Calculated properties

Task: estimate the r2SCAN, from the elastic constants result for LiNd6O13B3F2 (space group C2/c).
Answer: longitudinal sound velocity v_l (polycrystalline average) 6.01 km s⁻¹, polycrystalline transverse sound velocity 3.22 km s⁻¹ and elastic Debye temperature 451 K

Task: estimate the r2SCAN+U, from the elastic constants result for silver fluoride (Ag3F8) (space group P2_1/c).
Answer: longitudinal sound velocity v_l (polycrystalline average) 2.91 km s⁻¹, polycrystalline transverse sound velocity 1.52 km s⁻¹ and elastic Debye temperature 211 K

Task: estimate the r2SCAN, from the elastic constants result for silver cadmium aluminum selenide (AgCd2AlSe4) (space group I-42m).
Answer: longitudinal sound velocity v_l (polycrystalline average) 3.82 km s⁻¹, polycrystalline transverse sound velocity 1.78 km s⁻¹ and elastic Debye temperature 198 K

Task: estimate the r2SCAN, from the elastic constants result for yttrium zirconium oxide (Y4Zr3O12) (space group P-1).
Answer: longitudinal sound velocity v_l (polycrystalline average) 7.16 km s⁻¹, polycrystalline transverse sound velocity 3.88 km s⁻¹ and elastic Debye temperature 542 K

Task: estimate the r2SCAN, from the elastic constants result for calcium hafnium oxide (Ca4HfO6) (space group R-3c).
Answer: longitudinal sound velocity v_l (polycrystalline average) 5.79 km s⁻¹, polycrystalline transverse sound velocity 3.13 km s⁻¹ and elastic Debye temperature 420 K

In the lab, InP (F-43m) shows a longitudinal speed of sound of 5.13 km/s, a transverse speed of sound of 3.08 km/s and a Debye temperature of 425 K (quoted as acoustic-phonon Debye temperature, approximate).
Q: What does r2SCAN, from the elastic constants give for zinc-blende InP (space group F-43m)?
A: The longitudinal sound velocity v_l (polycrystalline average) is 4.93 km s⁻¹, the polycrystalline transverse sound velocity is 2.70 km s⁻¹ and the elastic Debye temperature is 301 K.

Q: What does r2SCAN, from the elastic constants give for chromium cobalt germanide (CrCoGe) (space group P6_3/mmc)?
A: The longitudinal sound velocity v_l (polycrystalline average) is 5.55 km s⁻¹, the polycrystalline transverse sound velocity is 2.81 km s⁻¹ and the elastic Debye temperature is 398 K.

When BP (F-43m) is measured, the Debye temperature is 950 K (calorimetric, T→0 limit from published cryogenic heat capacities).
Q: What does r2SCAN, from the elastic constants give for cubic BP?
A: The longitudinal sound velocity v_l (polycrystalline average) is 11.62 km s⁻¹, the polycrystalline transverse sound velocity is 7.65 km s⁻¹ and the elastic Debye temperature is 1096 K.

Q: What does r2SCAN, from the elastic constants give for orthorhombic ZrSrO3 (space group Pnma)?
A: The longitudinal sound velocity v_l (polycrystalline average) is 7.18 km s⁻¹, the polycrystalline transverse sound velocity is 4.07 km s⁻¹ and the elastic Debye temperature is 560 K.

Q: What does r2SCAN, from the elastic constants give for calcium niobium oxide (CaNb2O4) (space group Pbcm)?
A: The longitudinal sound velocity v_l (polycrystalline average) is 7.20 km s⁻¹, the polycrystalline transverse sound velocity is 4.00 km s⁻¹ and the elastic Debye temperature is 556 K.

Q: What does r2SCAN, from the elastic constants give for RuSi4P4 (space group P1)?
A: The longitudinal sound velocity v_l (polycrystalline average) is 8.33 km s⁻¹, the polycrystalline transverse sound velocity is 5.10 km s⁻¹ and the elastic Debye temperature is 648 K.

Task: estimate the r2SCAN, from the elastic constants result for silver oxide (Ag2O3) (space group Fdd2).
Answer: longitudinal sound velocity v_l (polycrystalline average) 4.56 km s⁻¹, polycrystalline transverse sound velocity 2.35 km s⁻¹ and elastic Debye temperature 329 K

Task: estimate the r2SCAN, from the elastic constants result for barium sulfide (Ba2S3) (space group I4_1md).
Answer: longitudinal sound velocity v_l (polycrystalline average) 3.70 km s⁻¹, polycrystalline transverse sound velocity 1.93 km s⁻¹ and elastic Debye temperature 205 K

Measurements on CaGeO3 (P-1) find a longitudinal speed of sound of 6.01 km/s (wollastonite) and a transverse speed of sound of 3.31 km/s (wollastonite).
Q: What does r2SCAN, from the elastic constants give for CaGeO3 (space group P-1)?
A: The longitudinal sound velocity v_l (polycrystalline average) is 5.55 km s⁻¹, the polycrystalline transverse sound velocity is 3.01 km s⁻¹ and the elastic Debye temperature is 416 K.

Task: estimate the r2SCAN, from the elastic constants result for magnesium platinum oxide (MgPt3O6) (space group Cmmm).
Answer: longitudinal sound velocity v_l (polycrystalline average) 5.50 km s⁻¹, polycrystalline transverse sound velocity 2.74 km s⁻¹ and elastic Debye temperature 404 K

Task: estimate the r2SCAN, from the elastic constants result for copper gold sulfide (CuAuS) (space group Cmcm).
Answer: longitudinal sound velocity v_l (polycrystalline average) 3.26 km s⁻¹, polycrystalline transverse sound velocity 1.20 km s⁻¹ and elastic Debye temperature 136 K